DFT results

With RS-DDH, we obtain for RbHS (No. 63) (+2% biaxial strain in the (001) plane, other dimensions held) a calculated band gap of 5.67 eV. With PBE0, we obtain for InAl$_{5}$N$_{4}$As$_{2}$ (No. 146) (+0.8% biaxial strain in the (0001) plane) a calculated band gap of 2.15 eV. Calculations on Ba$_{2}$TlTaO$_{6}$ (No. 225) with DD-r²SCANH yield a calculated band gap of 4.64 eV. With LDA, we obtain for CuInSn (No. 216) a calculated band gap of 0.00 eV. With HISS, we obtain for InGa$_{3}$N$_{2}$As$_{2}$ (No. 160) a calculated band gap of 0.00 eV. With revM11, we obtain for Na$_{2}$SrSnBr$_{6}$ (No. 146) (on the lattice of Na2CaSnBr6) a calculated band gap of 8.65 eV. With HSEsol, we obtain for Pt$_{5}$SnP (No. 123) a calculated band gap of 0.00 eV. With HSEsol, we obtain for AlB2P2As (I-4m2) (-1% biaxial strain in the (001) plane) a calculated band gap of 1.09 eV. With DD-r²SCANH, we obtain for K$_{2}$Na$_{2}$HgAs$_{2}$ (No. 166) a calculated band gap of 1.91 eV. Calculations on monoclinic HfO2 (P21/c) (+1% uniaxial strain along [001]) with GW (G0W0@HSE06) yield a calculated band gap of 6.19 eV. When unstrained HfO2 (P21/c) is measured, the band gap is 5.9 eV. Calculations on Ba$_{2}$NiAgAs$_{2}$ (No. 187) with HSE06 yield a calculated band gap of 0.00 eV. Calculations on MgZn$_{2}$Se$_{3}$ (No. 156) with HSE06@PBE yield a calculated band gap of 2.55 eV. With HISS, we obtain for HfZr$_{5}$N$_{6}$ (No. 187) a calculated band gap of 0.00 eV. With HSE12, we obtain for NaAlSnTeSe$_{3}$ (No. 1) a calculated band gap of 2.98 eV. With HSE06, we obtain for Ca3Ta2O8 (C2/m) (on the lattice of Ca3V2O8) a calculated band gap of 5.79 eV. Calculations on Ga$_{3}$AlP$_{2}$As$_{2}$ (No. 8) with DSH yield a calculated band gap of 2.15 eV.